* Y2AlSi2 [Immm], (100) facet, 6.1-Å-thick slab: PBE (remark: doubtful) electronic DOS in a window of about ±0.2 eV centered on the Fermi energy 0.692 states/eV per atom
* CdZnTe2 [R3m], Sb substituting for Zn, 1 in 7: PBE length of lattice vector a 4.584 Å, c-axis lattice parameter 22.25 Å, average distance from the dopant site to its 4 nearest neighbors 3.041 Å, volume change per atom 3.789 %
* β-quartz GeO2 [P6222]: MACE-MPA-0 (machine-learned potential) volume per atom 16.8 Å³/atom [measured: GeO2 (P42/mnm): volume 9.20 Å³/atom (diffraction)]
* RuPdZnPb [P4mm], (110) facet, 9.1-Å-thick slab: PBEsol mean nearest-neighbour distance 2.633 Å, height difference between the highest and lowest nuclei in the film 7.612 Å, minimum atomic pair distance r_min 2.576 Å
* ordered Si0.5Ge0.5O2 [I4_1md], (110) facet, 8.6-Å-thick slab: PBE ionization potential (IP) 8.67 eV
* YScTa2O8 [P2]: MACE-MPA-0 (machine-learned potential) enthalpy of formation -3.39 eV atom⁻¹
* Ti2WSe3Te3, ultrathin sheet: PBE calculated energy gap 0.00 eV
* SnSSe [C2/m], ultrathin sheet, 3 monolayers: r²SCAN+D3(BJ) mean nearest-neighbour distance 2.614 Å, thickness d from the bottommost to the topmost atom 15.46 Å, average interlayer spacing 6.128 Å
* Al3PAs2 [I-4m2], neutral Al monovacancy (V_Al) (next to 4 As), 30-atom supercell: r2SCAN M_tot per cell 2.995 μB, largest single-site spin moment (m_max) 0.283 μB
* SnSi3CGe3 [Cm]: PBEsol (remark: without LO-TO splitting) ω_max(Γ) 745 cm^-1
* CoNi4Si10 [Immm]: MACE-MPA-0 (machine-learned potential) incompressibility 176 GPa
* BiSbTe3, neutral Bi-on-Te antisite (next to 3 Bi and 3 Sb) in a sheet, 20-atom cell, from the pure elements: PBE defect formation enthalpy ΔHf 1.36 eV
* TiSiO4 [Pmn21], As substituting for O (next to 1 Si and 2 Ti), 12.5% As: SCAN M_tot per cell 1.034 μB, largest single-site spin moment (m_max) 0.299 μB
* Ag, (111) facet, 9.6-Å-thick slab: PBE surface energy per unit area 0.72 J/m2 [measured: Ag (Fm-3m): mean surface energy 1.14 J/m² (crystal-vapor)]
* zircon-type HfSiO4, (110) facet, 4.7-Å-thick slab: PBEsol calculated energy gap 4.02 eV [measured: bulk HfSiO4 (amorphous): band gap 6.0 eV]
* B2 PtAl [Pm-3m], (110) facet, 17.3-Å-thick slab: PBE electronic DOS in a window of about ±0.2 eV centered on the Fermi energy 0.362 states/eV per atom